DFT results

At the PBEsol+U level, Sr2HfGeO6 [Fm-3m] (remark: doubtful) shows a hole conductivity effective mass (directional harmonic mean) of 1.153 m₀.
At the PBE level, CoHf₃NiSi₃ [Amm2, no. 38] ((001) in-plane biaxial strain of +0.8%) shows a longest Hf bond length in the first coordination shell of 3.450 angstrom and a relative change in the (001) interplanar spacing of -0.844 %.
At the PBE level, Cd₂GeMgO₄ [P3m1, no. 156] shows a volume per atom of 15 Å^3/atom.
At the SevenNet-l3i5 (machine-learned potential) level, Al₄Co₁₅ [P4/mmm, no. 123] shows an incompressibility of 158 GPa.
According to PBEsol, C₅PbSi₄ [I4̄, no. 82] has a hole conductivity effective mass (directional harmonic mean) of 0.489 m₀, a Hill shear modulus of 152.1 GPa, an E_VRH of 361.7 GPa, an elastic stiffness constant C11 of 365.8 GPa and an elastic stiffness constant C12 of 91.26 GPa.
At the GFN1-xTB (tight binding) level, NbO₈Ti₃ [C2/m, no. 12] ((001) in-plane biaxial strain of -1%) shows a DOS within ~0.4 eV of EF of 0.392 states/eV per atom, an energy relative to the unstrained structure of 1.266 meV per atom and a mean in-plane normal stress in the tension-positive convention of -2.350 GPa.
According to PBE0@PBE, C₃GeSi₂ [I4̄m2, no. 119] has a calculated electronic band gap of 2.9 eV.
At the PBE level, BaGe₂O₆Sr [P4/mmm, no. 123] shows a ΔHf of -2.0 eV per atom.
At the PBE level, a 2D sheet of MoNbS₄ shows a WF of 6.0 eV.
At the HSE06 level, SnO2 [P42/nmc] (on the lattice of ZrO2) shows a calculated electronic band gap of 2.4 eV. Experimentally, unstrained SnO2 (P42/mnm) has a band gap of 3.3 eV (powder, diffuse-reflectance absorption edge).
At the SevenNet-0+D3(BJ) (machine-learned potential) level, HgMg2S2Se [Imm2] shows a ΔHf of -1.0 eV per atom.
At the mBJ level, GeMgN₄SiSn [Cm, no. 8] (remark: doubtful) shows a hole conductivity effective mass (directional harmonic mean) of 0.726 m₀.
According to PBE, ordered Hf₀.₂₅Ti₀.₇₅O₂ [P4̄m2, no. 115] has a volume per atom of 12 Å^3/atom.
At the PET-MAD-S 1.6 (machine-learned potential) level, BaInPt [P6̄m2, no. 187] shows a Hill shear modulus of 11.64 GPa, an E_VRH of 32.50 GPa, an elastic stiffness constant C11 of 88.40 GPa, an elastic stiffness constant C12 of 79.72 GPa, an elastic stiffness constant C13 of 29.46 GPa and an elastic stiffness constant C33 of 57.31 GPa.
According to PBE+D3(BJ), hcp Li [P6₃/mmc, no. 194] has an aggregate shear-wave velocity VS of 3.168 km s⁻¹ and a θD^el of 396.7 K. In experiments on it, the Debye temperature is 355 K (hcp, calorimetric). In experiments on Li (Im-3m), the transverse speed of sound is 2820 m/s, or 2.82 km/s (at 12 MHz).
According to GLLB-SC, WMo3S8 [Imm2] (remark: doubtful) has an average electron effective mass of 0.59 m₀.
At the LAK level, Al₂Ca [I4/mmm, no. 139] shows a DOS within ~0.2 eV of EF of 0.375 states/eV per atom.
At the PBEsol level, SeZn (+1% [111] uniaxial strain) (remark: without LO-TO splitting) shows a highest-frequency Γ mode without LO–TO splitting of 209 cm^-1. Experimentally, unstrained SeZn (zincblende, F-43m) has a highest zone-centre phonon of 207 cm⁻¹ (Raman scattering).
According to r2SCAN, Al₂CGeMg [P3m1, no. 156] has a volume per atom of 15 Å^3/atom.
According to PBEsol+D3, CdHg₂S₃ [Cm, no. 8] (remark: doubtful: the gap is so narrow that the bands may be crossed or inverted) has a calculated electronic band gap of 0.1 eV.
At the PBE level, B₂NP [R3m, no. 160] (remark: without LO-TO splitting) shows a highest-frequency Γ mode without LO–TO splitting of 996 cm^-1.
At the PBEsol level, Ag₅Br₂N [R3̄m, no. 166] (constrained to the Ag₅NI₂ lattice) shows an average nearest-neighbor distance of 2.553 angstrom and a mean distance between the bromine site and the 7 closest atoms of 3.043 angstrom.
At the r2SCAN level, Cr₃Mo₃Si₂ [R32, no. 155] (under uniaxial strain of +3% in the [0001] direction, other dimensions fixed) shows a DOS within ~0.2 eV of EF of 0.609 states/eV per atom, an energy relative to the unstrained structure of 15.26 meV per atom and an axial stress under uniaxial loading (tensile positive) of 12.12 GPa.
At the LDA level, GeO₈Si₂Sn [P1, no. 1] ((001) in-plane biaxial strain of +1%) shows an average electron effective mass of 0.56 m₀.